Simulation summary

PBEsol gives Sr$_{2}$Mn$_{2}$O$_{5}$ (space group Pbam) (spins alternating (100) planes) a magnetic moment of 0.0 μB/atom.
PBE gives CoRhNi2Cu2 (space group Pmm2) an average DOS within approximately ±0.2 eV of the Fermi level of 1.236 states/eV per atom, a spin polarization near the Fermi level of -57.82 % and a largest on-site spin moment of 1.747 μB.
PBEsol predicts that ThSi (space group P63/mmc) (remark: without LO-TO splitting) has a highest optical phonon frequency at Γ of 258 cm-1.
Stillinger-Weber (force field) predicts that Zn$_{3}$SeTe$_{2}$ (space group C222) has an incompressibility of 68 GPa.
WC gives TiBiMn2O6 (space group R3) (remark: doubtful: it includes the strain energy of another functional's geometry) a formation energy of -1.9 eV atom⁻¹.
GW (G0W0@PBEsol) gives AlGa$_{3}$P$_{4}$ (space group P-43m) (-2.4% biaxial strain in the (001) plane) a calculated minimum direct band gap of 1.846 eV.
PBEsol predicts that Nb$_{2}$AsP (space group Imm2) (+0.75% uniaxial strain along [001]) (remark: doubtful) has an average DOS within approximately ±0.2 eV of the Fermi level of 0.177 states/eV per atom.
SevenNet-0 (machine-learned potential) predicts that NaLiSb$_{2}$F$_{12}$ (space group R-3m) has a cell volume per atom of 17 Å^3/atom.
optB86b-vdW predicts that Pt$_{2}$Ni$_{2}$GeSi$_{3}$ (space group P4mm) (remark: doubtful: it includes the strain energy of another functional's geometry) has a formation energy of -0.4 eV atom⁻¹.
PBE predicts that SiC (space group Pmm2) has a cell volume per atom of 11 Å^3/atom. As measured, SiC (24-layer polytype, R3m) has a volume of 10.37 Å³/atom (diffraction).
AM05 gives FePt (space group Pm-3m) (on the lattice of FeNi) a calculated bandgap of 0.0 eV. In the lab, unstrained FePt (P4/mmm) shows a band gap of 0 eV (metallic, no gap).
HSE06@PBE gives a free-standing 2D crystal of Mo$_{3}$SSe$_{3}$Te$_{2}$ (+0.5% biaxial strain in its plane) a calculated minimum direct band gap of 1.906 eV.
PBE+U gives BaEu$_{2}$Ir$_{4}$Ge$_{16}$ (space group I4/mmm) a magnetic moment of 0.6 μB/atom.
PBEsol predicts that CdHgZnSe$_{3}$ (space group Imm2) (-2.25% uniaxial strain along [100]) has a cell volume per atom of 26 Å^3/atom.
PBEsol predicts that NbN (space group I4$_{1}$md) has a stiffness matrix element C33 of 652.3 GPa, a stiffness matrix element C44 of 226.7 GPa, a VRH Poisson's ratio of 0.205, a polycrystalline longitudinal sound velocity of 8.974 km s⁻¹, an isotropic aggregate V$_{S}$ of 5.468 km s⁻¹ and a θ$_{D}$^el of 817.0 K. In the lab, NbN (hexagonal epsilon-NbN, P63/mmc) shows a Poisson's ratio of 0.272 (ceramic, 300 K, ultrasonic interferometry), a longitudinal speed of sound of 8.77 km/s (ceramic, 300 K, ultrasonic interferometry), a transverse speed of sound of 4.91 km/s (ceramic, 300 K, ultrasonic interferometry) and a Debye temperature of 738 K (ceramic, 300 K, from elastic constants, ultrasonic interferometry).
PET-OMat-S (machine-learned potential) predicts that Ge$_{7}$Si$_{5}$ (space group R3) has a cell volume per atom of 22 Å^3/atom.